- tephroite (Mn2SiO4): BLYP isotropic shear modulus 24.5 GPa, isotropic Young's modulus 68.2 GPa, isotropic Poisson's ratio 0.394, elastic constant C11 137 GPa, elastic constant C12 78.0 GPa, elastic constant C13 63.9 GPa [measured: shear modulus = 54 GPa (olivine, single crystal, 298 K, isotropic average), Poisson's ratio = 0.314 (olivine, single crystal, 298 K, Hill average of single-crystal constants, resonance)]
- monoclinic EuPO4: r²SCANh computed band gap 1.8 eV
- B2 HoRh: B3LYP (remark: 4f moments left out) spin moment of Rh 0.00 μB
- AgBiP2Se6 (R-3): HSE06+D3 computed least direct gap 2.07 eV [measured: smallest direct gap = 1.67 eV (20 K, micro-thermoreflectance)]
- Cu2ZnGeSe4 (I-4): r²SCAN cohesive energy 3.35 eV per atom
- rutile RuO2: rev-vdW-DF2 lattice constant a 4.493 Å, lattice constant c 3.118 Å [measured: a = 4.51, c = 3.11 Å (tetragonal)]
- chalcopyrite AgAlS2, using the r²SCAN-relaxed structure: GLLB-SC computed band gap 3.8 eV [measured: band gap = 3.13 eV (chalcopyrite)]
- beta-GaS (P63/mmc): r²SCAN+rVV10 bulk modulus 36 GPa [measured: bulk modulus = 37 GPa]